orthorhombic OsB2 (Pmmn): theory against experiment

Superconducting temperature
- calculated, isotropic Eliashberg theory in PBEsol: 1 K
- calculated, anisotropic Eliashberg theory in PBEsol: 1.1 K
- measured: 2.1 K (by heat capacity, on a single crystal)

Young's modulus
- calculated, HSE06 hybrid DFT: 473 GPa
- calculated, rev-vdW-DF2: 426 GPa
- calculated, r²SCAN+D4: 466 GPa
- calculated, revPBE+D3: 477 GPa
- calculated, r²SCAN+D3: 470 GPa
- calculated, revTPSS: 459 GPa
- calculated, DFT (PBE): 430 GPa
- calculated, B3LYP: 433 GPa
- calculated, BLYP: 389 GPa
- calculated, PBE0: 466 GPa
- calculated, r2SCAN meta-GGA: 456 GPa
- calculated, rVV10: 435 GPa
- calculated, DFT-LDA: 459 GPa
- calculated, DFT (PBEsol): 441 GPa
- measured: 410 GPa (polycrystal, nanoindentation)

Debye temperature
- calculated, r2SCAN meta-GGA: 593 K
- measured: 550 K (orthorhombic, ceramic, calorimetric, heat capacity)